Q: What does SevenNet-0 (machine-learned potential) give for In (No. 139) (remark: doubtful: it relaxed to a cell whose proportions differ from the given one's by over 8%)?
A: The volume is 27.7 Å³/atom.
In experiments on it, the volume is 25.49 Å³/atom (diffraction).

Task: estimate the PBE result for a Ge atom occupying an In lattice site (Ge_In) in AlIn₂P₂Sb (No. 119) (1 of 10 replaced) (remark: doubtful).
Answer: substitution energy 0.78 eV

Q: What does LAK give for the neutral Ta vacancy (V_Ta) (next to 6 P) in ordered Ta₀.₅Nb₀.₅As₀.₂₅P₀.₇₅ (No. 8) (24-atom simulation cell, with respect to the elemental phases) (remark: doubtful: it includes the strain energy of another functional's geometry)?
A: The defect formation energy is 4.20 eV.

Q: What does LDA give for tetragonal Cu₂HgI₄?
A: The theoretical smallest direct gap is 0.497 eV.
As measured, Cu2HgI4 (I-42m) has a band gap of 1.96 eV (film, optical measurement).

Task: estimate the PET-OMAD-S (machine-learned potential) result for the (010) surface of TiMo4 (Fmmm) (6.8 Å film).
Answer: surface energy 2.79 J/m2

Q: What does optB88-vdW give for a S atom occupying a Se lattice site (S_Se) in rock-salt PbSe (No. 225) (1 of 16 replaced)?
A: The substitution energy is -0.20 eV.

Task: estimate the PET-OMat-S (machine-learned potential) result for ordered In₀.₈Ga₀.₂As (No. 44).
Answer: shear modulus (Hill average) 26.91 GPa, Young's modulus (Hill average) 68.48 GPa, highest zone-centre vibration of the computed cell 228.3 cm⁻¹, Poisson's ratio (Hill average) 0.272, Vickers hardness (empirical estimate) 4.064 GPa and longitudinal speed of sound in a polycrystal 4.037 km/s

Q: What does LDA give for the (111) surface of Co (Fm-3m) (18.0 Å film) (remark: doubtful: it includes the strain energy of another functional's geometry)?
A: The surface energy is 2.95 J/m2.
When Co (Fm-3m) is measured, the mean surface energy is 2.282 J/m² (high temperature, near melting point).

Task: estimate the HSE06 result for the neutral N vacancy (V_N) (site 1 of 6) in AlGa₃In₂N₆ (No. 156) (48 atoms/cell) (remark: doubtful).
Answer: net spin moment of the cell 1 μB

Task: estimate the PET-MAD-S 1.6 (machine-learned potential) result for ordered In₀.₈Al₀.₂P₀.₆Sb₀.₃As₀.₁ (No. 6).
Answer: bulk modulus 58 GPa

Q: What does PET-OMat-S (machine-learned potential) give for FeLa₃O₆ (No. 146)?
A: The bulk modulus is 110 GPa.

Task: estimate the SevenNet-l3i5 (machine-learned potential) result for neutral antisite Pt on the Si sublattice (Pt_Si) in alpha-Pt₂Si (Si-rich case, periodic cell with 24 atoms) (remark: doubtful).
Answer: defect formation energy 3.53 eV

Q: What does r2SCAN give for Ti3MoSi2C6 (C2)?
A: The density of states within about 0.4 eV of the Fermi level is 0.433 states/eV per atom.

Task: estimate the HSE06@PBE result for the (110) surface of BeO₂Zn (No. 122) (4.6 Å thick film).
Answer: theoretical smallest direct gap 4.497 eV

Task: estimate the PBEsol result for ZrTi3N4 (C2/m).
Answer: volume 10.0 Å³/atom

Q: What does r2SCAN give for the (010) surface of Mo₂Nb (No. 69) (11.3 Å thick film)?
A: The work function is 4.53 eV.